First-principles data

HSE06 hybrid DFT gives Ga6N5P in R3, #146 a computed largest gap near EF of 2.301 eV and a computed energy separation between the highest filled and lowest empty states of 2.301 eV. In experiments on undoped CdGeP2 (I-42d), the band gap is 1.8 eV. SG4 gives substitutional platinum on the cadmium site (Pt_Cd) in cadmium germanium diphosphide chalcopyrite (1 in 10) a computed largest gap near EF of 0.310 eV and a computed energy separation between the highest filled and lowest empty states of 0.310 eV. optB88-vdW predicts that Pb3HfZr2O9 in P3m1, #156 has a computed largest gap near EF of 3.159 eV and a computed energy separation between the highest filled and lowest empty states of 3.159 eV. Measurements on undoped Ba5Nb4O15 (layered perovskite, P-3m1) find a band gap of 3.85 eV. DD-r2SCANH predicts that substitutional rhenium on the niobium site (Re_Nb) (6-fold site) in hexagonal perovskite Ba5Nb4O15 (1 in 4) (remark: doubtful: a hybrid seldom loses a moment, so this one has probably kept a false state from its start) has a computed largest gap near EF of 2.959 eV, a computed energy separation between the highest filled and lowest empty states of 0.000 eV, a net spin magnetic moment per cell of 0.000 μ_B and a highest spin magnetic moment among all atomic sites of 0.000 μ_B. M05 predicts that Cs2TeOF4 in Cmcm, #63 has a computed largest gap near EF of 7.758 eV and a computed energy separation between the highest filled and lowest empty states of 7.758 eV. optB88-vdW predicts that C substituting for N in a sheet of ZrNCl (1 in 8) has a computed largest gap near EF of 1.577 eV and a computed energy separation between the highest filled and lowest empty states of 0.000 eV. N12-SX gives a neutral oxygen monovacancy (V_O) in Mg2HfO4 in I41/amd, #141 (28-atom cell) a computed largest gap near EF of 3.111 eV and a computed energy separation between the highest filled and lowest empty states of 2.795 eV. In experiments on undoped Mg2PN3 (Cmc21), the optical gap is 5.0 eV (at an unstated temperature, by diffuse reflectance spectroscopy). DFT (PBEsol) predicts that substitutional rhenium on the magnesium site (Re_Mg) in wurtzite-derived Mg2PN3 (1 in 16) (remark: doubtful) has a computed largest gap near EF of 1.179 eV. HSE06 hybrid DFT predicts that neutral gallium on the arsenic site (Ga_As) in In3GaP3As in Amm2, #38 (32-atom cell) (remark: doubtful: the moment doesn't fit the electron count, so bands are partly filled on this k-mesh) has a computed largest gap near EF of 0.364 eV, a computed energy separation between the highest filled and lowest empty states of 0.000 eV, a net spin magnetic moment per cell of 0.999 μ_B and a highest spin magnetic moment among all atomic sites of 0.154 μ_B. DFT (PBEsol) predicts that neutral silver on the nickel site (Ag_Ni) in AgNi2GaF8 in Cmmm, #65 (24-atom cell) (remark: doubtful: the moment doesn't fit the electron count, so bands are partly filled on this k-mesh) has a computed largest gap near EF of 0.541 eV and a computed energy separation between the highest filled and lowest empty states of 0.000 eV. As measured, HfS3 (P21/m) has a band gap of 1.95 eV. r2SCAN+D3(BJ)-ATM predicts that HfS3 (hafnium trisulphide) in P21/m, #11 has a computed largest gap near EF of 1.450 eV and a computed energy separation between the highest filled and lowest empty states of 1.450 eV. Hartree-Fock predicts that Mn2Cl2BrI in Cm, #8 has a computed largest gap near EF of 10.05 eV and a computed energy separation between the highest filled and lowest empty states of 10.05 eV.